Relaxed structures from a DFT study of Fe on Al's site in MgAl2O4 (Fd-3m)

They can include metastable forms and reference structures, such as a clean host or a free molecule. Learned potentials proposed many of the starting structures, and made any amorphous part.

A periodic cell (Al23FeMg12O48, charge +2, net moment 3 μB), relaxed in HSE06:
84
Lattice="-8.0847 -4.0424 4.0424 -4.0424 4.0424 8.0847 -4.0424 8.0847 -4.0424" pbc="T T T"
Al -4.047 6.102 -1.984
O -5.929 6.171 -1.914
O -10.004 3.929 -0.095
O -4.142 6.159 -0.114
O -5.942 7.969 -0.114
Al -2.021 2.02 0.009
Al -8.08 4.042 -0.003
Al -6.061 6.064 0
O -3.926 1.913 0.107
O -6.181 4.158 0.114
O -7.981 5.968 0.114
Mg -7.05 1.003 1.012
Mg -11.113 5.086 1.012
Mg -7.035 9.131 0.978
O -3.923 0.109 1.905
O -10.244 1.879 1.881
O -2.129 1.911 1.911
O -7.987 4.156 1.922
O -6.194 5.956 1.913
Al -2.024 0.012 2.013
Al -4.04 2.021 2.021
Al -6.057 4.03 2.029
Al -8.076 6.025 1.983
O -8.201 -0.1 2.118
Al -10.065 -0.011 2.06
O -5.952 2.131 2.131
O -12.22 3.929 2.12
O -4.158 3.934 2.136
O -9.964 6.206 2.161
O -8.165 8.001 2.194
Mg -5.053 -1.003 3.009
Mg -9.095 2.999 3.03
Mg -5.018 7.038 2.995
O -8.196 -1.894 3.929
O -10.007 -0.1 3.924
O -4.155 2.129 3.935
O -5.958 3.931 3.936
Al -8.083 0 4.042
Al -6.059 2.022 4.033
Al -12.128 4.042 4.045
Al -4.041 4.042 4.043
Al -10.142 6.025 4.049
O -8.17 6.235 3.955
O -9.931 8.001 3.96
Fe -8.083 8.085 4.042
O -10.203 4.156 4.137
O -12.011 5.968 4.144
O -6.234 8.169 4.124
O -7.996 9.934 4.129
O -6.158 0.1 4.161
O -7.969 1.894 4.156
Mg -11.113 1.003 5.075
Mg -7.037 5.031 5.088
Mg -11.147 9.131 5.09
O -12.011 4.158 5.943
O -10.212 5.957 5.931
O -8.001 8.169 5.891
Al -6.1 0.011 6.025
O -7.964 0.1 5.967
O -6.169 1.889 5.955
O -3.934 4.154 5.96
Al -8.092 2.022 6.065
Al -10.096 4.03 6.068
Al -12.125 6.064 6.063
O -9.994 2.131 6.173
O -8.189 3.931 6.167
O -14.039 6.171 6.196
O -5.954 6.196 6.171
O -12.239 7.969 6.183
Mg -5.086 3.054 7.039
Mg -9.116 -1.003 7.072
Mg -9.13 7.038 7.106
O -8.19 2.129 7.97
O -9.988 3.934 7.967
O -12.239 6.159 7.983
Al -10.104 2.021 8.084
Al -8.082 4.042 8.083
Al -14.108 6.102 8.078
O -10.219 0.109 8.202
O -12.018 1.913 8.199
O -6.165 4.154 8.191
O -10.214 1.911 9.996
Al -10.112 0.012 10.101
Al -12.116 2.02 10.104

A periodic cell (Al23FeMg12O48, charge -1, net moment 4 μB), relaxed in HSE06:
84
Lattice="-8.0847 -4.0424 4.0424 -4.0424 4.0424 8.0847 -4.0424 8.0847 -4.0424" pbc="T T T"
Al -4.014 6.085 -2.002
Al -6.062 8.081 -2.013
O -5.948 6.176 -1.913
O -9.955 3.957 -0.13
O -4.165 6.203 -0.076
O -5.974 7.974 -0.103
Al -2.019 2.023 -0.001
Al -8.061 4.042 -0.022
Al -6.061 6.064 0
O -3.93 1.907 0.114
O -6.149 4.154 0.103
O -7.958 5.924 0.075
Mg -7.087 1.014 1.011
Mg -11.14 4.998 0.986
Mg -7.087 9.092 1.02
O -3.935 0.109 1.914
O -2.134 1.91 1.914
O -7.954 4.127 1.871
O -6.174 5.951 1.913
Al -10.088 0.037 2.046
O -10.168 1.958 1.953
Al -4.04 2.021 2.021
Al -6.061 4.046 2.012
Al -8.109 6.042 2.001
O -8.261 7.905 1.957
O -5.947 2.132 2.128
O -4.146 3.934 2.128
O -10.04 6.127 2.088
O -8.173 -0.114 2.155
O -12.253 3.958 2.171
Mg -5.05 -1.015 3.048
Mg -5.064 7.079 3.044
Mg -9.068 3.087 3.056
O -8.198 -1.931 3.926
O -4.15 2.136 3.928
O -5.945 3.93 3.931
O -8.258 5.982 3.863
O -10.136 7.913 3.867
O -9.965 -0.115 3.959
Al -8.083 0 4.042
Al -6.062 2.019 4.043
Al -4.038 4.043 4.038
Al -10.12 6.038 4.015
Fe -8.083 8.085 4.042
O -6.2 0.115 4.126
Al -12.147 4.043 4.064
O -7.967 1.931 4.159
O -10.252 4.128 4.172
O -12.044 5.93 4.166
O -6.029 8.256 4.217
O -7.907 10.188 4.221
Mg -11.116 1.015 5.037
Mg -7.078 5.05 5.048
Mg -11.101 9.091 5.04
O -7.992 0.114 5.929
O -3.929 4.156 5.945
Al -6.078 -0.037 6.039
O -6.168 1.904 5.955
O -12.022 4.156 5.977
O -10.211 5.951 5.95
Al -8.08 2.018 6.064
Al -10.112 4.046 6.065
Al -12.125 6.064 6.063
O -12.228 7.971 6.15
Al -14.138 8.082 6.061
O -7.904 8.264 6.127
O -9.996 2.131 6.179
O -8.194 3.929 6.182
O -14.04 6.176 6.177
O -5.955 6.181 6.172
Mg -9.078 -1.014 7.073
Mg -5.045 3.035 7.078
Mg -9.079 7.078 7.064
O -8.195 2.134 7.976
O -9.996 3.933 7.98
O -12.206 6.197 7.96
Al -10.104 2.021 8.085
Al -8.085 4.042 8.088
Al -14.13 6.09 8.111
O -10.211 0.109 8.189
O -12.013 1.909 8.193
O -6.178 4.155 8.196
O -10.212 1.911 9.99
Al -12.127 2.024 10.105

A periodic cell (Al23FeMg12O48, charge -2, net moment 3 μB), relaxed in HSE06 with forces of up to 0.20 eV/Å left:
84
Lattice="-8.0847 -4.0424 4.0424 -4.0424 4.0424 8.0847 -4.0424 8.0847 -4.0424" pbc="T T T"
Al -3.996 6.092 -2.002
Al -6.066 8.084 -2.003
O -5.947 6.186 -1.909
O -9.926 3.971 -0.147
O -4.177 6.218 -0.061
O -5.994 7.975 -0.093
Al -2.02 2.025 -0.003
Al -8.041 4.042 -0.042
Al -6.062 6.063 0
O -3.934 1.907 0.11
O -6.128 4.152 0.093
O -7.947 5.909 0.06
Mg -7.107 1.015 1.006
Mg -11.155 4.949 0.97
Mg -7.1 9.083 1.06
O -7.935 4.113 1.843
O -3.941 0.111 1.914
O -2.136 1.915 1.916
O -6.176 5.941 1.909
O -8.296 7.864 1.885
Al -10.09 0.058 2.034
O -10.14 1.995 1.985
Al -4.04 2.021 2.021
Al -6.057 4.043 2.003
Al -8.126 6.035 2.001
Al -10.117 8.027 2.007
O -5.945 2.127 2.126
O -4.14 3.932 2.127
O -10.067 6.09 2.057
O -8.162 -0.118 2.175
O -12.272 3.972 2.199
Mg -5.047 -1.015 3.066
Mg -9.053 3.136 3.072
Mg -5.1 7.086 3.06
O -8.298 5.883 3.827
O -10.242 7.864 3.829
O -8.2 -1.946 3.925
O -4.146 2.136 3.932
O -5.943 3.932 3.93
O -9.95 -0.118 3.962
Al -8.083 0 4.042
Al -6.061 2.018 4.045
Al -4.038 4.042 4.04
Al -10.123 6.035 3.998
Fe -8.083 8.085 4.042
O -6.215 0.118 4.122
Al -12.166 4.043 4.084
O -7.965 1.946 4.159
O -10.281 4.114 4.189
O -12.065 5.909 4.179
O -5.924 8.306 4.255
O -7.867 10.287 4.257
Mg -11.118 1.015 5.019
Mg -7.086 5.071 5.039
Mg -11.065 9.084 5.024
O -8.003 0.118 5.91
O -3.928 4.153 5.945
O -10.216 5.941 5.949
O -6.174 1.909 5.951
O -12.032 4.152 5.997
Al -8.08 2.018 6.064
Al -10.122 4.044 6.068
Al -12.125 6.064 6.063
O -12.218 7.976 6.13
Al -14.128 8.084 6.059
O -9.998 2.128 6.181
O -8.195 3.932 6.182
O -14.034 6.186 6.178
O -5.949 6.176 6.176
O -7.87 8.306 6.199
Mg -9.065 7.086 7.024
Mg -9.059 -1.015 7.078
Mg -5.037 3.014 7.088
O -12.185 6.218 7.948
O -8.193 2.136 7.978
O -9.997 3.931 7.985
Al -10.104 2.021 8.085
Al -8.085 4.043 8.086
Al -14.127 6.092 8.128
O -10.21 0.111 8.184
O -12.015 1.906 8.191
O -6.18 4.153 8.197
O -10.209 1.915 9.989
Al -12.128 2.024 10.105

A periodic cell (Al23FeMg12O48, charge -3, net moment 2 μB), relaxed in HSE06 with forces of up to 0.15 eV/Å left:
84
Lattice="-8.0847 -4.0424 4.0424 -4.0424 4.0424 8.0847 -4.0424 8.0847 -4.0424" pbc="T T T"
Al -4.003 6.128 -1.95
Al -6.078 8.099 -1.965
O -5.959 6.231 -1.84
O -9.852 4.016 -0.17
Al -8 4.061 -0.066
Al -2.03 2.003 -0.018
Al -6.069 6.098 0.036
O -4.176 6.229 -0.024
O -6.021 8.011 -0.019
O -3.943 1.9 0.104
O -6.102 4.163 0.104
O -7.927 5.905 0.062
Mg -11.199 4.858 0.927
Mg -7.105 1.003 1.013
Mg -7.171 9.126 1.183
O -7.923 4.102 1.838
O -8.347 7.779 1.832
O -3.949 0.109 1.92
O -2.148 1.918 1.918
O -6.175 5.942 1.93
O -10.109 1.96 2.014
Al -4.045 2.015 2.024
Al -6.051 4.05 2.001
O -10.091 6.005 2.033
Al -8.152 5.999 2.006
O -8.189 -0.146 2.135
O -5.949 2.125 2.115
O -4.139 3.925 2.129
O -12.298 4.016 2.273
Mg -5.041 -1.033 3.08
Mg -9.065 3.151 3.061
Mg -5.108 7.098 3.07
O -8.297 5.9 3.83
O -10.299 7.771 3.777
Fe -8.309 8.567 3.838
O -8.219 -1.961 3.909
O -9.991 -0.145 3.939
O -4.165 2.125 3.924
O -5.953 3.931 3.909
Al -8.119 -0.009 4.008
Al -6.098 2.013 4.017
Al -10.122 5.995 3.975
O -6.25 0.104 4.081
O -8.021 1.924 4.106
Al -4.044 4.023 4.052
Al -12.193 4.061 4.128
O -10.288 4.101 4.203
O -12.068 5.903 4.2
O -5.999 8.33 4.209
O -7.739 10.529 4.384
Mg -11.115 1.003 5.022
Mg -7.103 5.051 5.025
Mg -10.936 9.128 4.952
O -8.046 0.105 5.877
O -6.272 1.939 5.852
O -3.931 4.145 5.947
Al -6.11 -0.069 6.016
Al -8.109 2.012 6.029
O -12.024 4.161 6.027
O -10.196 5.94 5.952
Al -6.093 8.137 6.033
Al -10.127 4.049 6.077
Al -12.092 6.096 6.058
O -5.981 6.172 6.147
O -12.147 8.009 6.105
Al -14.094 8.097 6.052
O -7.918 8.333 6.135
O -10.013 2.126 6.179
O -8.219 3.93 6.176
O -13.973 6.227 6.172
Mg -9.059 7.099 7.019
Mg -9.046 -1.03 7.088
Mg -5.043 2.874 7.093
O -8.205 2.126 7.962
O -9.998 3.924 7.989
O -12.151 6.227 7.951
Al -10.104 2.014 8.084
Al -8.076 4.024 8.085
Al -14.075 6.126 8.127
O -10.209 0.107 8.181
O -12.024 1.898 8.186
O -6.182 4.148 8.198
O -10.211 1.916 9.98
Al -12.146 2.001 10.099

A periodic cell (Al23FeMg12O48, charge +1, net moment 4 μB), relaxed in HSE06 with forces of up to 0.12 eV/Å left:
84
Lattice="-8.0847 -4.0424 4.0424 -4.0424 4.0424 8.0847 -4.0424 8.0847 -4.0424" pbc="T T T"
Al -4.039 6.123 -2.016
O -5.94 6.186 -1.915
O -9.979 3.959 -0.109
O -4.153 6.168 -0.119
O -5.952 7.973 -0.104
Al -2.027 2.026 0.001
Al -8.073 4.043 -0.01
Al -6.062 6.063 0.001
O -3.932 1.915 0.107
O -6.17 4.153 0.102
O -7.971 5.96 0.118
Mg -7.064 1.012 1.006
Mg -11.124 5.069 1.002
Mg -7.052 9.118 1
O -3.928 0.111 1.907
O -10.218 1.898 1.906
O -2.133 1.918 1.91
O -7.974 4.126 1.896
O -6.183 5.942 1.916
Al -10.077 0.009 2.049
Al -2.026 0.016 2.021
Al -4.04 2.021 2.021
Al -6.056 4.027 2.02
Al -8.083 6.003 2.016
O -8.199 -0.1 2.122
O -5.947 2.125 2.132
O -4.153 3.931 2.135
O -12.234 3.958 2.147
O -9.99 6.186 2.136
O -8.176 7.976 2.174
Mg -5.047 -1.011 3.024
Mg -9.084 3.014 3.04
Mg -5.042 7.052 3.012
O -8.202 -1.899 3.923
O -10.003 -0.1 3.927
O -4.148 2.128 3.934
O -5.95 3.92 3.933
O -8.215 6.069 3.91
O -9.949 7.977 3.95
Al -8.083 0 4.042
Al -6.053 2.017 4.041
Al -4.041 4.043 4.043
Al -10.109 6.003 4.042
Fe -8.083 8.085 4.042
Al -12.134 4.043 4.052
O -6.217 8.193 4.136
O -6.164 0.101 4.159
O -7.963 1.898 4.162
O -10.228 4.126 4.151
O -12.006 5.96 4.154
O -7.95 10.1 4.174
Mg -11.119 1.012 5.061
Mg -7.056 5.024 5.068
Mg -11.124 9.118 5.073
O -10.209 5.942 5.942
O -7.988 8.193 5.91
Al -6.087 -0.01 6.037
O -7.965 0.101 5.962
O -6.161 1.887 5.963
O -12.022 4.154 5.955
O -3.931 4.166 5.952
Al -8.083 2.016 6.072
Al -10.105 4.027 6.07
Al -12.125 6.064 6.063
O -9.993 2.125 6.178
O -8.191 3.919 6.175
O -14.041 6.185 6.184
O -5.962 6.197 6.163
O -12.228 7.973 6.172
Mg -9.101 -1.011 7.078
Mg -5.067 3.06 7.058
Mg -9.113 7.052 7.083
O -8.19 2.127 7.977
O -9.99 3.931 7.972
O -12.243 6.167 7.972
Al -10.104 2.021 8.085
Al -8.082 4.043 8.084
Al -14.141 6.125 8.085
O -10.217 0.111 8.197
O -12.018 1.915 8.193
O -6.173 4.166 8.193
O -10.215 1.917 9.992
Al -10.103 0.015 10.099
Al -12.125 2.026 10.097

A periodic cell (Al23FeMg12O48, net moment 1 μB), relaxed in HSE06 with forces of up to 0.21 eV/Å left:
84
Lattice="-8.0847 -4.0424 4.0424 -4.0424 4.0424 8.0847 -4.0424 8.0847 -4.0424" pbc="T T T"
Al -4.033 6.074 -2.017
O -5.946 6.176 -1.91
O -9.984 3.94 -0.113
O -4.15 6.179 -0.107
O -5.952 7.977 -0.111
Al -2.017 2.023 -0.001
Al -8.075 4.045 -0.005
Al -6.058 6.066 -0.001
O -3.927 1.914 0.108
O -6.166 4.156 0.109
O -7.967 5.953 0.105
Mg -7.07 1.013 1.011
Mg -11.117 5.049 1.004
Mg -7.066 9.102 1.011
O -3.927 0.112 1.91
O -10.205 1.926 1.914
O -2.128 1.913 1.91
O -7.968 4.151 1.903
O -6.172 5.957 1.909
Al -10.099 0.016 2.022
Al -2.016 0.002 2.019
Al -4.038 2.023 2.02
Al -6.059 4.046 2.021
Al -8.085 6.058 2.015
Al -10.103 8.075 2.018
O -8.191 -0.108 2.133
O -5.947 2.135 2.131
O -12.234 3.939 2.138
O -4.148 3.935 2.131
O -9.998 6.164 2.125
O -8.196 7.961 2.109
Mg -5.049 -1.008 3.032
Mg -9.085 3.041 3.036
Mg -5.05 7.074 3.028
O -8.192 -1.908 3.929
O -9.988 -0.109 3.93
O -4.148 2.135 3.931
O -5.949 3.935 3.934
O -8.207 6.158 3.915
O -10.012 7.96 3.925
Al -8.08 0.003 4.042
Al -6.058 2.024 4.042
Al -12.127 4.045 4.046
Al -4.038 4.046 4.042
Al -10.107 6.057 4.037
Fe -8.082 8.088 4.041
O -6.171 0.113 4.153
O -7.967 1.914 4.154
O -10.218 4.15 4.153
O -12.017 5.952 4.154
O -6.15 8.214 4.158
O -7.951 10.017 4.169
Mg -11.11 1.013 5.051
Mg -7.07 5.059 5.052
Mg -11.11 9.101 5.055
O -7.968 0.113 5.95
O -6.166 1.905 5.954
O -12.012 4.156 5.956
O -3.93 4.155 5.952
O -10.212 5.956 5.95
O -7.963 8.213 5.972
Al -8.078 2.023 6.063
Al -10.1 4.045 6.062
Al -12.122 6.066 6.063
O -9.989 2.134 6.174
O -8.188 3.935 6.173
O -14.032 6.177 6.174
O -5.951 6.185 6.171
O -12.233 7.977 6.169
Mg -9.089 -1.008 7.072
Mg -5.047 3.03 7.074
Mg -9.094 7.074 7.072
O -8.19 2.134 7.974
O -9.99 3.935 7.974
O -12.227 6.18 7.971
Al -10.102 2.024 8.084
Al -8.079 4.045 8.084
Al -14.137 6.075 8.087
O -10.212 0.112 8.194
O -12.013 1.914 8.194
O -6.169 4.154 8.191
O -10.213 1.914 9.994
Al -10.103 0.003 10.105
Al -12.124 2.024 10.104

A periodic cell (Al23FeMg12O48, net moment 5 μB), relaxed in HSE06 with forces of up to 0.15 eV/Å left:
84
Lattice="-8.0847 -4.0424 4.0424 -4.0424 4.0424 8.0847 -4.0424 8.0847 -4.0424" pbc="T T T"
Al -4.022 6.088 -1.998
Al -6.06 8.087 -2.018
O -5.94 6.174 -1.915
O -9.974 3.944 -0.116
O -4.152 6.189 -0.094
O -5.957 7.973 -0.108
Al -2.015 2.028 -0.003
Al -8.068 4.045 -0.012
Al -6.059 6.066 -0.001
O -3.925 1.911 0.112
O -6.161 4.159 0.107
O -7.966 5.944 0.092
Mg -7.071 1.015 1.01
Mg -11.122 5.036 0.999
Mg -7.067 9.105 1.001
O -3.928 0.111 1.91
O -10.194 1.929 1.927
O -2.129 1.912 1.908
O -7.965 4.145 1.894
O -6.177 5.958 1.913
Al -10.078 0.017 2.043
Al -4.038 2.024 2.021
Al -6.058 4.045 2.017
Al -8.094 6.044 1.995
O -8.178 -0.104 2.142
O -5.947 2.135 2.132
O -12.237 3.944 2.146
O -4.147 3.937 2.13
O -10.007 6.161 2.114
O -8.22 7.949 2.051
Mg -5.049 -1.009 3.031
Mg -9.079 3.054 3.042
Mg -5.039 7.069 3.028
O -8.191 -1.916 3.93
O -9.98 -0.104 3.943
O -4.15 2.136 3.929
O -5.947 3.932 3.93
O -8.22 6.095 3.901
O -10.07 7.949 3.902
Al -8.08 0.002 4.041
Al -6.06 2.021 4.043
Al -4.037 4.044 4.04
Al -10.126 6.044 4.026
Fe -8.08 8.088 4.042
O -6.18 0.11 4.139
Al -12.134 4.045 4.053
O -7.968 1.92 4.153
O -10.228 4.146 4.156
O -12.029 5.943 4.156
O -6.089 8.225 4.181
O -7.941 10.08 4.181
Mg -11.111 1.015 5.051
Mg -7.066 5.044 5.056
Mg -11.12 9.105 5.055
O -7.983 0.11 5.941
O -10.209 5.957 5.944
Al -6.082 -0.011 6.039
O -6.164 1.908 5.957
O -12.014 4.159 5.96
O -3.925 4.159 5.95
O -7.941 8.225 6.032
Al -8.078 2.021 6.062
Al -10.104 4.045 6.064
Al -12.122 6.066 6.062
Al -14.14 8.087 6.061
O -9.99 2.135 6.175
O -8.191 3.932 6.174
O -14.036 6.174 6.182
O -5.953 6.182 6.168
O -12.23 7.974 6.165
Mg -9.09 -1.009 7.073
Mg -5.052 3.047 7.069
Mg -9.093 7.069 7.082
O -8.192 2.136 7.972
O -9.992 3.937 7.974
O -12.216 6.189 7.969
Al -10.1 2.024 8.083
Al -8.082 4.045 8.085
Al -14.119 6.088 8.099
O -10.211 0.111 8.194
O -12.009 1.911 8.197
O -6.171 4.159 8.196
O -10.213 1.912 9.992
Al -12.124 2.027 10.107

A periodic cell (Al23FeMg12O48, charge +2, net moment 3 μB), relaxed in DD-RSH-CAM with forces of up to 0.11 eV/Å left:
84
Lattice="-8.0847 -4.0424 4.0424 -4.0424 4.0424 8.0847 -4.0424 8.0847 -4.0424" pbc="T T T"
Al -4.039 6.114 -1.97
O -5.921 6.177 -1.908
O -9.993 3.928 -0.1
O -4.146 6.168 -0.111
O -5.941 7.966 -0.118
Al -2.023 2.022 0.01
Al -8.073 4.042 -0.01
Al -6.061 6.064 0
O -3.925 1.908 0.112
O -6.182 4.161 0.117
O -7.976 5.96 0.111
Mg -7.051 1.003 1.014
Mg -11.12 5.077 1.005
Mg -7.026 9.142 0.973
O -3.92 0.111 1.903
O -10.236 1.887 1.889
O -2.134 1.908 1.908
O -7.982 4.157 1.91
O -6.202 5.95 1.908
Al -2.024 0.013 2.013
Al -4.04 2.021 2.021
Al -6.056 4.029 2.029
Al -8.084 6.013 1.97
O -8.202 -0.103 2.126
Al -10.055 -0.002 2.07
O -5.947 2.134 2.134
O -12.225 3.928 2.132
O -4.161 3.931 2.139
O -9.972 6.198 2.153
O -8.18 7.984 2.156
Mg -5.054 -1.003 3.01
Mg -9.087 3.008 3.037
Mg -5.013 7.028 2.986
O -8.202 -1.89 3.923
O -9.999 -0.103 3.923
O -4.156 2.134 3.93
O -5.953 3.925 3.933
O -8.186 6.197 3.939
O -9.969 7.984 3.945
Al -8.083 0 4.042
Al -6.057 2.021 4.031
Al -4.04 4.042 4.041
Al -10.155 6.013 4.041
Fe -8.082 8.085 4.042
Al -12.135 4.042 4.052
O -10.215 4.157 4.142
O -12.014 5.96 4.148
O -6.196 8.186 4.14
O -7.979 9.973 4.146
O -6.166 0.103 4.161
O -7.964 1.89 4.161
Mg -11.111 1.003 5.074
Mg -7.029 5.024 5.096
Mg -11.152 9.142 5.098
O -12.007 4.161 5.943
O -10.217 5.95 5.923
O -7.985 8.186 5.929
Al -6.111 0.002 6.014
O -7.964 0.103 5.959
O -6.175 1.881 5.95
O -3.931 4.16 5.954
Al -8.093 2.021 6.067
Al -10.096 4.029 6.069
Al -12.125 6.064 6.063
O -9.991 2.134 6.178
O -8.191 3.925 6.172
O -14.033 6.177 6.203
O -5.948 6.204 6.176
O -12.242 7.966 6.184
Mg -5.094 3.061 7.031
Mg -9.115 -1.003 7.071
Mg -9.139 7.028 7.111
O -8.195 2.134 7.969
O -9.986 3.931 7.964
O -12.236 6.168 7.978
Al -10.104 2.021 8.085
Al -8.083 4.042 8.085
Al -14.095 6.114 8.086
O -10.222 0.111 8.205
O -12.013 1.908 8.2
O -6.171 4.16 8.193
O -10.217 1.908 9.991
Al -10.112 0.013 10.1
Al -12.114 2.022 10.102

A periodic cell (Al23FeMg12O48, net moment 5 μB), relaxed in DD-RSH-CAM with forces of up to 0.16 eV/Å left:
84
Lattice="-8.0847 -4.0424 4.0424 -4.0424 4.0424 8.0847 -4.0424 8.0847 -4.0424" pbc="T T T"
Al -4.021 6.087 -1.995
O -5.937 6.175 -1.913
O -9.976 3.938 -0.12
O -4.159 6.189 -0.096
O -5.954 7.966 -0.114
Al -2.02 2.022 0.002
Al -8.073 4.042 -0.01
Al -6.061 6.064 -0.001
O -3.926 1.905 0.116
O -6.169 4.161 0.114
O -7.963 5.937 0.097
Mg -7.074 1.011 1.012
Mg -11.129 5.035 0.996
Mg -7.068 9.102 0.996
O -3.927 0.111 1.908
O -10.198 1.929 1.927
O -2.135 1.907 1.909
O -7.963 4.147 1.892
O -6.187 5.952 1.911
Al -10.08 0.023 2.045
Al -2.021 0.001 2.022
Al -4.04 2.021 2.021
Al -6.06 4.041 2.02
Al -8.103 6.04 1.996
O -8.185 -0.115 2.147
O -5.945 2.135 2.134
O -12.244 3.938 2.149
O -4.153 3.931 2.134
O -10.01 6.156 2.115
O -8.223 7.946 2.055
Mg -5.052 -1.011 3.034
Mg -9.08 3.05 3.045
Mg -5.036 7.068 3.027
O -8.202 -1.914 3.923
O -9.978 -0.115 3.94
O -4.155 2.138 3.926
O -5.944 3.927 3.928
O -8.222 6.097 3.902
O -10.069 7.946 3.902
Al -8.082 0 4.042
Al -6.061 2.02 4.04
Al -4.038 4.043 4.04
Al -10.129 6.04 4.022
Fe -8.083 8.085 4.042
O -6.187 0.114 4.144
Al -12.135 4.042 4.051
O -7.964 1.914 4.161
O -10.233 4.147 4.162
O -12.028 5.937 4.162
O -6.096 8.224 4.182
O -7.942 10.072 4.183
Mg -11.113 1.011 5.051
Mg -7.066 5.039 5.059
Mg -11.129 9.102 5.057
O -7.981 0.114 5.938
O -3.926 4.157 5.947
O -10.213 5.952 5.938
Al -6.086 -0.023 6.039
O -6.172 1.895 5.953
O -12.011 4.161 5.955
O -7.942 8.224 6.029
Al -8.084 2.02 6.064
Al -10.105 4.041 6.065
Al -12.125 6.064 6.064
O -9.991 2.135 6.18
O -8.197 3.927 6.181
O -14.037 6.175 6.188
O -5.951 6.19 6.174
O -12.239 7.966 6.171
Mg -9.091 -1.011 7.073
Mg -5.056 3.046 7.068
Mg -9.098 7.068 7.089
O -8.199 2.138 7.969
O -9.99 3.931 7.972
O -12.221 6.189 7.966
Al -10.104 2.021 8.085
Al -8.085 4.043 8.087
Al -14.12 6.087 8.104
O -10.217 0.111 8.197
O -12.009 1.905 8.199
O -6.178 4.158 8.198
O -10.216 1.907 9.99
Al -10.103 0.001 10.104
Al -12.123 2.022 10.105

A periodic cell (Al23FeMg12O48, charge -1, net moment 4 μB), relaxed in DD-RSH-CAM:
84
Lattice="-8.0847 -4.0424 4.0424 -4.0424 4.0424 8.0847 -4.0424 8.0847 -4.0424" pbc="T T T"
Al -4.012 6.087 -1.999
Al -6.061 8.08 -2.013
O -5.946 6.178 -1.911
O -9.952 3.954 -0.133
O -4.168 6.207 -0.078
O -5.97 7.969 -0.109
Al -2.019 2.024 -0.001
Al -8.061 4.042 -0.021
Al -6.061 6.064 0
O -3.926 1.903 0.118
O -6.153 4.159 0.108
O -7.955 5.92 0.078
Mg -7.086 1.014 1.011
Mg -11.139 4.999 0.986
Mg -7.089 9.088 1.014
O -3.931 0.112 1.91
O -2.138 1.906 1.91
O -7.951 4.131 1.869
O -6.177 5.949 1.911
Al -10.086 0.039 2.048
O -10.169 1.957 1.952
Al -4.04 2.021 2.021
Al -6.062 4.047 2.013
Al -8.111 6.04 1.999
O -8.268 7.899 1.952
O -5.943 2.136 2.132
O -4.15 3.93 2.132
O -10.039 6.128 2.09
O -8.176 -0.117 2.161
O -12.256 3.954 2.173
Mg -5.05 -1.015 3.047
Mg -5.059 7.083 3.046
Mg -9.068 3.086 3.056
O -8.202 -1.929 3.921
O -4.154 2.14 3.924
O -5.941 3.926 3.927
O -8.265 5.982 3.858
O -10.141 7.906 3.861
O -9.96 -0.118 3.956
Al -8.083 0 4.042
Al -6.062 2.019 4.043
Al -4.038 4.043 4.039
Al -10.123 6.035 4.013
Fe -8.083 8.085 4.042
O -6.205 0.118 4.128
Al -12.146 4.043 4.063
O -7.963 1.929 4.163
O -10.256 4.131 4.175
O -12.042 5.924 4.17
O -6.025 8.264 4.224
O -7.901 10.187 4.227
Mg -11.115 1.015 5.037
Mg -7.081 5.047 5.045
Mg -11.106 9.087 5.038
O -7.989 0.117 5.924
O -3.925 4.16 5.941
O -10.213 5.949 5.948
Al -6.08 -0.039 6.037
O -6.171 1.901 5.952
O -12.017 4.161 5.973
Al -8.08 2.018 6.064
Al -10.111 4.046 6.065
Al -12.125 6.064 6.063
Al -14.139 8.081 6.062
O -7.897 8.271 6.132
O -9.992 2.135 6.183
O -8.197 3.925 6.185
O -14.037 6.178 6.179
O -5.952 6.183 6.175
O -12.233 7.967 6.154
Mg -9.079 -1.014 7.073
Mg -5.042 3.038 7.082
Mg -9.077 7.082 7.07
O -8.199 2.137 7.972
O -9.992 3.93 7.976
O -12.208 6.203 7.957
Al -10.104 2.021 8.085
Al -8.084 4.042 8.088
Al -14.127 6.092 8.114
O -10.215 0.113 8.193
O -12.009 1.905 8.197
O -6.182 4.159 8.2
O -10.215 1.907 9.987
Al -12.127 2.024 10.105
